Simulation summary

Zn2Cd4Se3Te3 [Cm] by GLLB-SC => calculated smallest direct gap 1.141 eV
C$_4$H$_{12}$I$_6$O$_4$Ta$_2$ [P$\bar{1}$, No. 2], using the C$_4$H$_{12}$Br$_6$O$_4$Ta$_2$ cell parameters by HSE06+D3 => calculated smallest direct gap 2.395 eV
C$_6$H$_9$FO$_4$ [P2$_1$2$_1$2$_1$, No. 19], P = 2 GPa by GW (G0W0 from r²SCAN) => calculated smallest direct gap 7.808 eV
Pb$_6$S$_2$SeTe$_3$ [C2/m, No. 12] by WC => calculated smallest direct gap 0.525 eV
C4H20Cl6Ir2O6 [P-1], -3% uniaxial strain along [100] by HSE06+D3 => calculated smallest direct gap 3.765 eV, energy relative to the unstrained cell 1.017 meV/atom, uniaxial stress, positive in tension -0.824 GPa
SnZnNa$_2$Se$_4$ [I$\bar{4}$2m, No. 121], P = 2 GPa by r²SCAN => calculated smallest direct gap 2.154 eV
C14H9I [Pnma], at 3 GPa by HSE06+D3(BJ) => calculated smallest direct gap 3.220 eV
Al$_6$GaNAs$_6$ [Cm, No. 8] by vdW-DF-cx => calculated smallest direct gap 0.416 eV
Bi$_2$SbGaS$_6$ [R3m, No. 160] by HSE06+D3(BJ) => calculated smallest direct gap 1.033 eV, hole mass (harmonic mean over directions) 0.531 m_e
GaSc$_2$F$_9$ [P$\bar{3}$m1, No. 164] by HSE => calculated smallest direct gap 9.056 eV
TaYO$_4$ [P$\bar{4}$m2, No. 115], P = 5 GPa by HSE06@PBE => calculated smallest direct gap 4.808 eV; vs expt.: TaYO4 (C2/c) at ambient pressure: optical gap 5.0 eV (single crystal, absorption edge from Tauc plots of polarized transmittance)
NaSrHfNbO6 [F-43m] by B1WC => calculated smallest direct gap 3.892 eV
ScGe$_2$InTe$_5$ [P3m1, No. 156], using the ScGe$_2$BiTe$_5$ cell parameters by optPBE-vdW (remark: doubtful: the gap is so narrow that the bands may be crossed or inverted) => calculated smallest direct gap 0.626 eV
GeI$_3$ [R$\bar{3}$, No. 148] by DD-RSH-CAM => calculated smallest direct gap 3.878 eV
C6H3I2NSe3 [P-1] by evGW0@r²SCAN => calculated smallest direct gap 1.806 eV
Zn$_3$MgSe$_4$ [P$\bar{4}$m2, No. 115], using the CdZn$_3$Se$_4$ cell parameters by SCAN+rVV10 => calculated smallest direct gap 1.991 eV
thortveitite-type Lu$_2$Si$_2$O$_7$ by DD-RSH-CAM+SOC => calculated smallest direct gap 8.676 eV; vs expt.: optical gap 7.15 eV (10 K, exciton peak in synchrotron VUV luminescence excitation)
C$_{20}$H$_8$Cl$_4$N$_2$ [P2$_1$/c, No. 14], P = 1 GPa by HSE06+D3(BJ) => calculated smallest direct gap 0.924 eV
Zn$_2$Mg$_2$CsAs$_3$ [Pmmm, No. 47] by B3LYP => calculated smallest direct gap 1.753 eV
Tl$_2$Se [P$\bar{3}$m1, No. 164] by optPBE-vdW (remark: doubtful: the gap is so narrow that the bands may be crossed or inverted) => calculated smallest direct gap 0.327 eV
Cd$_2$AuAg$_3$Ge$_2$S$_4$Se$_4$ [C2, No. 5] by GGA-PBEsol => calculated smallest direct gap 0.410 eV
C$_4$H$_{12}$F$_4$O$_2$Se$_2$Sn$_2$ [P$\bar{1}$, No. 2], P = 1.5 GPa by HSE06+D3(BJ) => calculated smallest direct gap 4.903 eV, hole mass (harmonic mean over directions) 1.850 m_e
WIn$_6$O$_{12}$ [R$\bar{3}$, No. 148], using the Tl$_6$WO$_{12}$ cell parameters by GW (G0W0 from HSE06) => calculated smallest direct gap 2.924 eV
SnRhHfLi [F$\bar{4}$3m, No. 216] by M06-SX => calculated smallest direct gap 2.501 eV, hole mass (harmonic mean over directions) 0.496 m_e
C$_7$H$_5$Br$_2$NO$_2$ [P$\bar{1}$, No. 2], under uniaxial strain of -2% in the [001] direction by optB86b-vdW => calculated smallest direct gap 2.717 eV
Pt$_2$HfSe$_6$ [C2/m, No. 12] by HSE06+D3(BJ) => calculated smallest direct gap 1.609 eV
Ag$_2$RuO$_2$F$_4$ [C2/m, No. 12], (010)-plane biaxial strain: -3% by GGA-PBEsol (remark: doubtful: it relaxed to a cell whose proportions differ from the given one's by over 8%) => calculated smallest direct gap 0.810 eV
β-InSe by B3LYP => calculated smallest direct gap 1.530 eV; vs expt.: band gap 1.34 eV (as the energy of the lowest free exciton, at 17 K, by optical absorption, on a single crystal)
PbMg5S4Se2 [P3m1] by TPSS => calculated smallest direct gap 1.872 eV
Mg2Ti2Ir2InAl [P-4m2] by evGW0@r²SCAN => calculated smallest direct gap 1.377 eV, median energy of the optical transitions 3.016 eV
Cu2CdSnTe4 [Ama2] by HSE => calculated smallest direct gap 0.452 eV
HfSTe [Aem2] by HSE => calculated smallest direct gap 1.065 eV